Simulation summary

- Mg2ZrGeO6 (space group R3): PBE0@PBE theoretical direct band gap 6.603 eV
- ordered Zr0.5Hf0.5O2 (space group I41/a): HSE06 theoretical direct band gap 5.972 eV
- ZrO2 (space group Pca21), -0.5% biaxial strain in the (001) plane: PBE0@PBE theoretical direct band gap 6.767 eV [measured: unstrained ZrO2 (monoclinic, P21/c): smallest direct gap = 5.3 eV (electron energy loss spectroscopy)]
- beta-Li3PO4 (space group Pmn21), +1.6% uniaxial strain along [001]: rSCAN theoretical direct band gap 6.550 eV [measured: unstrained Li3PO4 (γ, Pnma): band gap = 8.0 eV (single crystal)]
- ordered Si0.625Ge0.375 (space group P-43m), at 1 gigapascals: HSE06 theoretical direct band gap 1.022 eV
- GeO6Si2 (space group C2), [001] axis strained uniaxially by +1.5%: r2SCAN theoretical direct band gap 5.415 eV
- O8SiTiZr2 (space group I-4m2): HSE06 theoretical direct band gap 5.380 eV
- germanium(II) fluoride (GeF2) (space group P212121): HSE06 theoretical direct band gap 5.625 eV